Simulation summary

PET-OMat-S (machine-learned potential) predicts that NbTiCN in #156 has a volume of 11 Å^3/atom.
PET-OMat-S+D3(BJ) (machine-learned potential) gives Cs2LiBiCl6 in Fm-3m a volume of 29 Å^3/atom.
PET-OMat-S (machine-learned potential) gives γ-molybdenum monocarbide in #187 (-0.75% uniaxial deformation along [11-20]) a volume of 10 Å^3/atom.
DFT (PBEsol) gives CdZnSe2 in #115 (-3% uniaxial deformation along [001]) a volume of 25 Å^3/atom.
PET-MAD-S 1.6 (machine-learned potential) gives VFeSb in #216 a volume of 16 Å^3/atom.
DFT (r2SCAN) gives RuRhAl2 in #123 a volume of 13 Å^3/atom.
PET-OMAD-S (machine-learned potential) predicts that CaNi2Si2 in #139 has a volume of 15 Å^3/atom.
DFT (PBE) gives wurtzite ZnO in P63mc (at 6 GPa) a volume of 12 Å^3/atom. Experimentally, ZnO (P63mc) at ambient pressure has a volume of 11.90 Å³/atom (298 K, diffraction).
optB86b-vdW predicts that rock-salt strontium selenide (+1.5% uniaxial deformation along [001]) has a volume of 31 Å^3/atom. Experiment gives unstrained SrSe (Fm-3m) a volume of 30.23 Å³/atom (diffraction).
DFT (PBEsol) predicts that SrHgO2 in R-3m has a volume of 20 Å^3/atom. When SrHgO2 (P3221) is measured, the volume is 20.14 Å³/atom (diffraction).
DFT-LDA predicts that RhIrAl2 in P4/mmm has a volume of 13 Å^3/atom.
DFT (PBEsol) gives zinc-blende gallium phosphide in #216 a volume of 20 Å^3/atom. In experiments on it, the volume is 20.24 Å³/atom (diffraction).
PET-OMAD-S (machine-learned potential) predicts that TaNb3Ru4Sb4 in P-43m has a volume of 19 Å^3/atom.
MACE-MPA-0 (machine-learned potential) gives PbTiO3 in P4mm (at 12 GPa) a volume of 12 Å^3/atom. In experiments on PbTiO3 (P4mm) at ambient pressure, the volume is 12.68 Å³/atom (298 K, diffraction).
AM05 gives TaWMo in #156 a volume of 16 Å^3/atom.
EAM (force field) gives B2 cobalt aluminide a volume of 13 Å^3/atom.